| Crystal | Space group | Case | Method | Remark | Result | experiment |
|---|---|---|---|---|---|---|
| ordered Ge$_{0.25}$Si$_{0.75}$O$_2$ | Cmmm | V$_\text{O}^{0}$ (site 2 of 3), 24-atom host supercell | HSE06@PBE | - | calculated largest gap near E$_F$ 4.255 eV; calculated energy gap between occupied and unoccupied states 4.255 eV | - |
| beta-gallium(II) selenide | P6$_3$/mmc | +2.4% biaxial strain in the (0001) plane | hybrid DFT (HSE06) | - | calculated largest gap near E$_F$ 1.179 eV; calculated energy gap between occupied and unoccupied states 1.179 eV | unstrained GaSe (P63/mmc): band gap = 2.0 eV |
| GeSiN$_2$O | Cm | Kr$_\text{i}^{0}$, -2.25% biaxial strain in the (100) plane of the ordered structure, 30-atom supercell | DFT (PBEsol) | - | calculated largest gap near E$_F$ 3.581 eV; calculated energy gap between occupied and unoccupied states 3.581 eV | - |
| K$_2$CaC$_2$O$_6$ | R$\bar{3}$m | - | HSE06@PBE | - | calculated largest gap near E$_F$ 6.536 eV; calculated energy gap between occupied and unoccupied states 6.536 eV | - |
| ordered Mg$_{0.25}$Zn$_{0.75}$O | P3m1 | N$_\text{O}$ (site 4 of 4), 25% N substitution | TPSS | - | calculated largest gap near E$_F$ 0.794 eV; calculated energy gap between occupied and unoccupied states 0.000 eV | Mg0.25Zn0.75O (alloy, P63mc): band gap = 3.83 eV (film, optical absorption) |
| ordered GaTe$_{0.25}$Se$_{0.5}$S$_{0.25}$ | P3m1 | In$_\text{Ga}$ (site 1 of 4), 1-in-16 replacement | HSE06@PBE | - | calculated largest gap near E$_F$ 0.764 eV; calculated energy gap between occupied and unoccupied states 0.764 eV | - |
| ordered In$_{0.5}$GaAl$_{0.5}$O$_3$ | Cm | In$_\text{Ga}^{0}$ (site 2 of 2), 30-atom host supercell | HSE06@PBE | - | calculated largest gap near E$_F$ 3.670 eV; calculated energy gap between occupied and unoccupied states 3.670 eV | - |
| Sn3Ge3N8 | P-6 | neutral H interstitial, 28-atom cell | HSE06@PBE | - | calculated largest gap near E$_F$ 1.605 eV; calculated energy gap between occupied and unoccupied states 1.605 eV; M$_{tot}$ per cell 1 μ_B; largest atomic spin magnetic moment 0.244 μ_B | - |
| ordered In$_{0.25}$Ga$_{0.75}$Te$_{0.25}$Se$_{0.75}$ | P3m1 | S$_\text{Se}$ (site 3 of 3), 1-in-12 replacement | HSE06@PBE | - | calculated largest gap near E$_F$ 0.749 eV; calculated energy gap between occupied and unoccupied states 0.749 eV | - |
| HfZrN2Cl2 | - | Te substituting for Cl (next to 3 Hf and 3 N) in a sheet, 1 in 8 | DFT (PBE) | - | calculated largest gap near E$_F$ 1.173 eV; calculated energy gap between occupied and unoccupied states 0.000 eV | - |
| ordered Mg$_{0.5}$Zn$_{0.5}$WO$_4$ | P2 | N$_\text{O}$ (site 3 of 4), 1-in-16 replacement | HSE06@PBE | - | calculated largest gap near E$_F$ 2.367 eV; calculated energy gap between occupied and unoccupied states 1.868 eV; M$_{tot}$ per cell 1 μ_B; largest atomic spin magnetic moment 0.243 μ_B | - |
| CuCrO$_2$ (cuprous chromite) | C2/m | V$_\text{Cu}^{0}$, 32-atom host supercell | DFT (PBEsol) | doubtful: the moment doesn't fit the electron count, so bands are partly filled on this k-mesh | calculated largest gap near E$_F$ 1.041 eV; calculated energy gap between occupied and unoccupied states 0.000 eV | undoped CuCrO2 (R-3m): band gap = 3.2 eV |
| ordered In$_{0.5}$Ga$_{0.5}$S | R3m | - | HSE06@PBE | - | calculated largest gap near E$_F$ 1.715 eV; calculated energy gap between occupied and unoccupied states 1.715 eV | - |
| ordered Hf$_{0.25}$Zr$_{0.5}$Ti$_{0.25}$O$_2$ | I$\bar{4}$ | Ti$_\text{i}^{0}$, 24-atom host supercell | DFT-LDA | - | calculated largest gap near E$_F$ 2.128 eV; calculated energy gap between occupied and unoccupied states 0.346 eV | - |
| ordered Cd$_{0.5}$Zn$_{0.5}$Te | P3m1 | In$_\text{Cd}$ (site 1 of 2), 1-in-8 replacement | hybrid DFT (HSE06) | - | calculated largest gap near E$_F$ 1.269 eV; calculated energy gap between occupied and unoccupied states 0.000 eV | - |
| β-indium monoselenide | - | S$_\text{Se}$, 1-in-16 replacement | PBE0@PBE | - | calculated largest gap near E$_F$ 1.767 eV; calculated energy gap between occupied and unoccupied states 1.767 eV | undoped InSe (P63/mmc): band gap = 1.34 eV (single crystal, 17 K, optical absorption edge) |
| ScInAlN$_3$ | P$\bar{3}$m1 | - | PBE0 | - | calculated largest gap near E$_F$ 3.640 eV; calculated energy gap between occupied and unoccupied states 3.640 eV | - |
| ordered Ge$_{0.5}$Si$_{0.5}$O$_2$ | P2$_1$/c | V$_\text{Ge}^{0}$, 36-atom host supercell | revTPSS | doubtful: the moment doesn't fit the electron count, so bands are partly filled on this k-mesh | calculated largest gap near E$_F$ 3.070 eV; calculated energy gap between occupied and unoccupied states 0.000 eV | - |
| Sc$_2$GaN$_3$ | P$\bar{3}$m1 | V$_\text{Ga}^{0}$, 24-atom host supercell | DFT (PBE) | - | calculated largest gap near E$_F$ 1.059 eV; calculated energy gap between occupied and unoccupied states 0.000 eV | - |
| Ga$_3$PAsSb | Imm2 | - | PBE0@PBE | - | calculated largest gap near E$_F$ 1.625 eV; calculated energy gap between occupied and unoccupied states 1.625 eV | - |
| GeTiO$_3$ | - | Al$_\text{Ge}$ in a sheet, 1-in-6 replacement | HSE03 | - | calculated largest gap near E$_F$ 2.135 eV; calculated energy gap between occupied and unoccupied states 0.082 eV; M$_{tot}$ per cell 1 μ_B; largest atomic spin magnetic moment 0.154 μ_B | - |
| ordered Cd$_{0.5}$Zn$_{0.5}$O | P3m1 | - | PBE+D3(BJ) | - | calculated largest gap near E$_F$ 0.356 eV; calculated energy gap between occupied and unoccupied states 0.041 eV | - |
| tetragonal PbTiO3 | P4mm | under +0.5% of biaxial strain in the (001) plane | DFT (r2SCAN) | - | calculated largest gap near E$_F$ 2.114 eV; calculated energy gap between occupied and unoccupied states 2.114 eV | - |
| MoSSe | P-6m2 | P substituting for S, 12.5% P | rVV10 | - | calculated largest gap near E$_F$ 0.394 eV; calculated energy gap between occupied and unoccupied states 0.000 eV | MoSSe (Janus 1H monolayer, P3m1): optical gap = 1.75 eV (monolayer, 77 K, photoluminescence) |